First-principles data

crystal; symmetry; theory; remark; result; expt.
cubic LiCu2Si; No. 225; AM05; -; V/N 11.5 Å3/atom; volume = 12.04 Å³/atom (diffraction)
orthorhombic Ta2Nb3W; No. 65; DFT-PBEsol; -; V/N 17.2 Å3/atom; -
cubic Cs2KMoF6; No. 225; DFT (r2SCAN); -; V/N 19.5 Å3/atom; -
NaSr2LaSe4; P2/m; hybrid DFT (HSE06); -; V/N 29.5 Å3/atom; -
tetragonal TiPtPdZn; No. 119; DFT-PBEsol; -; bulk modulus 198 GPa; -
trigonal Ru5IrNi3; No. 157; DFT (LDA); -; electronic DOS in a window of about ±0.2 eV centered on the Fermi energy 1.415 states/eV per atom; -
CsCuSe; Cmcm; DFT (LDA); -; bulk modulus 20 GPa; -
rhombohedral MnAlO3; No. 148; PET-OMat-S (machine-learned potential); not the ground state; V/N 9.7 Å3/atom; -